Calculations on an arsenic-for-nitrogen substitution (As_N) in cubic InN (1 in 16) with PET-MAD-S 1.6 (machine-learned potential) yield a ΔE_sub of 0.86 eV.
With DFT (PBE), we obtain for a (11-20) slab of In2GaAs3 (space group No. 156) (8.6 Å film) a calculated bandgap energy of 0.86 eV.
Calculations on a (1 1 0) slab of zinc-blende BeS (space group No. 216) (20.7 Å film) with WC yield an electron affinity (EA) of 2.27 eV.
Calculations on TaNbCN (space group P3m1) with DFT (r2SCAN) yield a density of states N(E) averaged over approximately EF ± 0.4 eV of 0.485 states/eV per atom.
With PBE0@PBE, we obtain for a nanosheet of PbCdTe2 (space group No. 160) (3 layers) an electron affinity (EA) of 4.15 eV.
With r²SCAN+rVV10, we obtain for a nanosheet of BiNbS2Se2 (space group No. 6) (2 layers) a calculated lowest direct bandgap of 0.387 eV.
With DFT (PBEsol), we obtain for ZrSiN2F2 (space group Fdd2) a mean atomic volume of 11.9 Å³ per atom.
Calculations on the (010) surface of Na2Zn2S3 (space group P21/c) (3.5 Å film) with HSE06@PBE yield a calculated bandgap energy of 3.65 eV. Experiment gives bulk Na2Zn2S3 (C2/c) a band gap of 3.6 eV (powder, diffuse reflectance).
With DFT (PBEsol), we obtain for the (111) surface of W (space group Im-3m) (3.6 Å film) a density of states N(E) averaged over approximately EF ± 0.2 eV of 1.681 states/eV per atom.
Calculations on Ba2PbHfO6 (space group No. 225) with HSE06@PBE yield a calculated bandgap energy of 4.09 eV.
Calculations on a (1 0 1) slab of tetragonal YBa2Cu3O6 (11.1 Å film) with PW91 yield a work function of 3.83 eV.
With PBE+D3(BJ), we obtain for a nanosheet of Re3S4Cl (space group No. 2) (1 layer) a cleavage energy of 0.39 J m-2.